Task: estimate the r2SCAN+rVV10 result for cubic NiRb2Cl6 in Fm-3m.
Answer: ρ_calc 3.26 g/cc, formation energy ΔEcp relative to the most competing phases -10 meV/atom and crystal binding energy relative to isolated atoms 3.11 eV/atom

Q: What does a learned potential, quasi-harmonic to first order, on a structure that the potential relaxed and DFT didn't give for LaTcSi2 in Cmcm?
A: The average linear thermal expansion coefficient at 300 K (machine-learning potential) is 8.2 10⁻⁶/K, the MLIP-predicted mean CLTE, 300 K to 1000 K is 8.8 10⁻⁶/K, the mean Grüneisen constant at 300 K using a machine-learned force field is 1.42, the thermal pressure coefficient at 300 K from a machine-learning potential is 2.75 MPa/K, the linear thermal expansion coefficient along the a axis at 300 K from a machine-learning potential is 5.8 10⁻⁶/K and the b-axis CTE at 300 K (ML potential) is 11.9 10⁻⁶/K.

Q: What does r2SCAN give for zircon-type TaBO4?
A: The static dielectric constant ε0 is 14.3.

Q: What does optB86b-vdW give for trigonal ThCuCl in P-3m1?
A: The volume is 24.7 A^3/atom.

Q: What does r2SCAN+rVV10 give for orthorhombic Hg2LaI3 in Cmcm?
A: The ρ_calc is 6.81 g/cc, the formation energy ΔEcp relative to the most competing phases is 87 meV/atom and the crystal binding energy relative to isolated atoms is 2.77 eV/atom.

Task: estimate the r2SCAN result for cubic AlNbRu2 in Fm-3m.
Answer: ρ_calc 9.18 g/cc, formation energy ΔEcp relative to the most competing phases -185 meV/atom, crystal binding energy relative to isolated atoms 6.40 eV/atom and density of states at the Fermi level 0.04 per eV per atom

Experiment gives Na2TeO3 (P21/c) a volume of 14.67 Å³/atom (diffraction).
Q: What does r2SCAN+rVV10 give for monoclinic Na2TeO3 in Cc?
A: The volume is 14.5 A^3/atom.

Task: estimate the optB86b-vdW result for rhombohedral Ge2TeI2 in R-3m.
Answer: total magnetic moment per atom 0.00 Bohr magnetons per atom